DFT results

According to PBEsol, BaPd₂CTe [P4mm] (at the lattice parameters of BaPd₂CSe) has a density of states within about 0.2 eV of the Fermi level of 0.395 states/eV per atom.
At the PBE level, SrYGaO₄ [I4mm] (at p = 16 GPa) shows a lattice constant a of 3.707 Å, a lattice constant c of 11.98 Å, a density of 6.257 g/cm³, a mean distance to the nearest neighbour of 2.024 Å, a shortest distance from O to its first shell of neighbours of 1.865 Å and a longest distance from O to its first shell of neighbours of 2.268 Å.
According to PBEsol+D3, hieratite (K₂SiF₆) has a calculated band gap of 7.68 eV. Measurements on it find an optical gap of 9.6 eV (powder, 7.3 K, exciton peak in synchrotron VUV luminescence excitation spectrum).
At the r²SCAN level, Cs2ZrF4Br2 [P4/mmm] shows a volume of 26.0 Å³/atom.
At the PBE level, Sc₂AlGaN₄ [Cm] shows a volume of 10.4 Å³/atom.
According to PBEsol, CaAl₂HfO₆ [R32] has a formation energy of -3.17 eV/atom.
According to rev-vdW-DF2, W₄SeTe₇ [P3m1] ((0001) in-plane biaxial strain of +2%) has a calculated smallest direct gap of 0.485 eV.
According to PBE, Bi₂RuAlO₆ [P4/mmm] has a density of 9.012 g/cm³, a mean distance to the nearest neighbour of 2.074 Å, a lattice constant a of 3.886 Å, a lattice constant c of 7.834 Å and a mean distance from the Ru site to its 6 nearest neighbours of 1.973 Å.
According to HSE06@PBE, wurtzite SiC ((0001) in-plane biaxial strain of -2%) has a calculated smallest direct gap of 5.359 eV. Measurements on unstrained SiC (3C, F-43m) find a smallest direct gap of 5.8 eV (X5v-X1c critical point transition, assigned with band calculation, reflectivity).
At the PBE level, CsRbSnI₆ [F-43m] (remark: doubtful: the gap is so narrow that the bands may be inverted) shows an electron effective mass of 0.23 m_e.
According to PBE, RuNi2Ge [Fm-3m] has a volume of 12.5 Å³/atom.
At the rigid-ion Morse (force field) level, alpha-LiAlO₂ ((0001) in-plane biaxial strain of +2.4%) shows an energy relative to the unstrained cell of 14.05 meV/atom and a mean in-plane stress, positive in tension of 11.34 GPa.
At the optB88-vdW level, Al₃B₅N₄As₄ [Cm] shows a calculated band gap of 0.00 eV.
At the PBEsol level, ScPb₂TaO₆ [Amm2] (uniaxial strain ∥ [001]: +0.5%) (remark: without LO-TO splitting) shows a highest zone-center phonon of 743 cm-1. In experiments on unstrained ScPb2TaO6 (Fm-3m), the highest zone-centre phonon is 823 cm⁻¹ (single crystal, Raman scattering).
According to HSE06, Ca₂Co₂O₅ [Pbam] has a magnetic moment of 0.44 μB/atom.
According to PBEsol, HfTiN₂ [P-6m2] (remark: without LO-TO splitting) has a highest zone-center phonon of 691 cm-1.